First-principles data

Hf2Si4CGe5 [P3m1, No. 156] by PBEsol -> calculated bandgap 0.0 eV
NbFeBa2O6 [P4/mmm, No. 123] by revTPSS (remark: not the ground state) -> calculated bandgap 0.0 eV
GeSnTe4, 2D sheet by PBE+D3(BJ) -> calculated bandgap 0.0 eV
Ti2PbBaO6 [P4/mmm, No. 123], on the lattice of BaPbZr2O6 by PBE+U -> calculated bandgap 2.0 eV
Cu2MgS2 [P-4m2, No. 115], on the lattice of MgCu2Se2 by LDA -> calculated bandgap 0.0 eV
VMoS2Se2 [P-6m2, No. 187] by revPBE -> calculated bandgap 0.0 eV
CuAu-ordered Ga2PAs [P-4m2, No. 115] by HSE06 -> calculated bandgap 1.9 eV [measured: Ga2PAs (alloy, F-43m): band gap = 2.0 eV (300 K)]
GeSc2SeTe3 [Imm2, No. 44], +3% uniaxial strain along [010] by LDA (remark: doubtful: the gap is so narrow that the bands may be crossed or inverted) -> calculated bandgap 0.0 eV
cubic GaLaO3, at 6 GPa by HSE06@PBE -> calculated bandgap 5.1 eV [measured: GaLaO3 (Pnma) at ambient pressure: band gap = 4.4 eV]
TaBiBa2O6 [R-3, No. 148] by optB88-vdW -> calculated bandgap 2.6 eV [measured: TaBiBa2O6 (R-3): band gap = 3.2 eV (film, 40 nm, optical absorption)]
Pt2Y2O7 [Fd-3m, No. 227] by HSE06 -> calculated bandgap 3.3 eV
SnSiO4 [Cmmm, No. 65] by B3LYP -> calculated bandgap 4.3 eV
Ti3SiO8 [C2/m] by HSE06 -> calculated bandgap 3.0 eV
Fe2Co3Pt [Cmmm] by PBE -> calculated bandgap 0.0 eV
AlGaIn2N4 [P3m1, No. 156] by PBE -> calculated bandgap 0.5 eV
Cd2STe [P3m1, No. 156] by HSE06+D3(BJ) -> calculated bandgap 0.9 eV
PbMg3 [P63/mmc, No. 194], on the lattice of Mg3Ge by SCAN -> calculated bandgap 0.0 eV
rocksalt ScN, +0.75% shear strain between [001] and [110] by HSE06 -> calculated bandgap 0.9 eV [measured: unstrained ScN (rock salt, Fm-3m): band gap = 1.2 eV (ARPES)]
VAsF [Cmmm, No. 65] by HSE06 (remark: not the ground state) -> calculated bandgap 0.0 eV
B2NP [C2/m] by rev-vdW-DF2 -> calculated bandgap 0.4 eV
Zn2MgCdSe4 [P-42m, No. 111], +2.4% biaxial strain in the (110) plane, other dimensions held by HSE06@PBE -> calculated bandgap 1.8 eV
A15 GaV3 [Pm-3n, No. 223], at 16 GPa by PBEsol -> calculated bandgap 0.0 eV [measured: GaV3 (β, Cr3Si type, Pm-3n) at ambient pressure: band gap = 0 eV (a metal, no gap)]
Cu3Pt3Si2 [Pmmm, No. 47] by PBE -> calculated bandgap 0.0 eV
Ti2HfBa3O9 [Pmm2, No. 25] by PBE0 -> calculated bandgap 4.4 eV
HgTi2C2 [P4mm, No. 99], +1.5% uniaxial strain along [110], other dimensions held by r2SCAN -> calculated bandgap 0.0 eV
AlGaAsSb [P3m1, No. 156], -0.5% biaxial strain in the (0001) plane by PBE0 (remark: doubtful: the run may have ended in a false, metastable or unconverged electronic or spin state) -> calculated bandgap 0.6 eV
HgSO4 [Pmn21, No. 31] by PBEsol -> calculated bandgap 1.2 eV [measured: band gap = 4.13 eV (298 K, UV-Vis-NIR transmittance)]
In2AlGaO6 [R3], -1.2% biaxial strain in the (0001) plane by HSE06@PBE -> calculated bandgap 3.5 eV
YScSi2O7 [C2, No. 5] by PBEsol -> calculated bandgap 4.7 eV
Nb3WSi4 [Pm, No. 6] by r2SCAN -> calculated bandgap 0.0 eV
LiO8 [C2/m, No. 12], +1% biaxial strain in the (001) plane by rev-vdW-DF2 -> calculated bandgap 0.0 eV
V3Ti2HfN6 [C2/m, No. 12], +2% uniaxial strain along [001], other dimensions held by r2SCAN -> calculated bandgap 0.0 eV